formula, space group, case, theory, remark, result, measured
hexagonal HfN6Ta2Zr3, P-6m2, -, PET-OMat-S (machine-learned potential), without LO-TO splitting, top optical phonon 649 cm⁻¹, -
tetragonal Ga2Sr, I4_1/amd, -, r2SCAN meta-GGA, -, volume 25.1 Å³ per atom, -
tetragonal Ag2Ba2F2SeTe, P4mm, "(100) biaxial strain, ε = +1.5%", PET-MAD-S 1.6 (machine-learned potential), -, "energy relative to the unstrained cell 2.968 meV/atom; mean in-plane stress, positive in tension 1.310 GPa", -
rhombohedral RbTeTl, R3m, -, DFT (PBEsol), -, elastic Debye temperature 96.29 K, -
tetragonal Al6BGaN8, P-4m2, "(001) biaxial strain, ε = +1%", r2SCAN meta-GGA, -, lattice constant a 6.148 Å; lattice constant c 4.234 Å; density 3.678 g/cm³; mean distance to the nearest neighbour 1.808 Å; shortest distance from Ga to its first shell of neighbours 1.954 Å; longest distance from Ga to its first shell of neighbours 1.954 Å, -
orthorhombic Cd2CuTi6, Fmmm, uniaxial strain ∥ [010]: +1.5%, WC, -, density of states within about 0.2 eV of the Fermi level 0.861 states/eV per atom, -
tetragonal Cl2Fe2OS2Sr2, I4/mmm, uniaxial strain ∥ [001]: +2%, r2SCAN meta-GGA, -, lowest optical phonon at the zone centre (negative if imaginary) 58.72 cm⁻¹, -
orthorhombic Ga2N3Sc, Imm2, -, HSE06 hybrid DFT, -, theoretical smallest direct gap 3.797 eV, -
Ga3AlPSb3, Cm, -, mBEEF, doubtful: it includes the strain energy of another functional's geometry, energy of formation -0.25 eV per atom, -
trigonal Al5As6In, P-31m, uniaxial strain ∥ [1-100]: -1%, HSE03, -, "density of states within about 0.4 eV of the Fermi level 0.261 states/eV per atom; energy relative to the unstrained cell 0.531 meV/atom; uniaxial stress, positive in tension -0.933 GPa", -
t-O2Zr, -, -, r2SCAN meta-GGA, doubtful, lattice thermal conductivity across the c axis at 300 K 5.956 W/(m K), thermal conductivity 2.3 W/(m K) (TZP ceramic)
Cd4ZnSe5, R-3m, -, OFR2, doubtful: it includes the strain energy of another functional's geometry, energy of formation -0.55 eV per atom, -
tetragonal GaIrMg, I4mm, -, BLYP, -, lowest optical phonon at the zone centre (negative if imaginary) 150.0 cm⁻¹, -
monoclinic Au6Cs2SSe3, Cm, fixed Fr2Au6Se3S cell, optB86b-vdW, -, theoretical smallest direct gap 1.765 eV, -
Zr2TaIn, P4/mmm, -, MS-PBEl, -, volume 21.2 Å³ per atom, -
Pb5SnS2Te4, Pm, -, r2SCAN meta-GGA, -, lattice constant a 7.716 Å; lattice constant b 4.479 Å; lattice constant c 11.13 Å; density 7.465 g/cm³; mean distance to the nearest neighbour 2.976 Å; β of the conventional cell 90.56 °, -
orthorhombic Be2Se4TeZn3, Imm2, -, r2SCAN meta-GGA, -, static permittivity 9.1, -
cubic S2Sn, Fd-3m, "uniaxial strain ∥ [001]: -3.6%, transverse dimensions constant", CHGNet 0.3.0 (machine-learned potential), without LO-TO splitting, top optical phonon 288 cm⁻¹, "unstrained S2Sn (P-3m1): highest zone-centre phonon 339 cm⁻¹ (single crystal, room-temperature far-infrared reflectivity)"
L12 ZrRh3, Pm-3m, +1.2% biaxial strain in the (111) plane, DFT (PBEsol), -, "density of states within about 0.2 eV of the Fermi level 0.904 states/eV per atom; mean Fermi velocity 4.282 10⁵ m/s; energy relative to the unstrained cell 6.547 meV/atom; mean in-plane stress, positive in tension 5.665 GPa", -
HfTiNbSe6, R3, -, rev-vdW-DF2, -, density of states within about 0.4 eV of the Fermi level 0.479 states/eV per atom; highest zone-centre vibration of the computed cell 277.3 cm⁻¹, -
Ru2CuAl, P4/mmm, -, M06-SX, -, theoretical band gap 0.00 eV, -
monoclinic CaClI, C2/m, at a pressure of 2 GPa, r2SCAN+D3(BJ), -, volume 31.2 Å³ per atom, -
monoclinic GaInK2O4, P2/m, -, DFT (PBEsol), -, mean electron mass 0.31 electron masses, -
tetragonal CuOSeY, P4/nmm, -, r2SCAN meta-GGA, -, energy of formation -2.19 eV per atom, -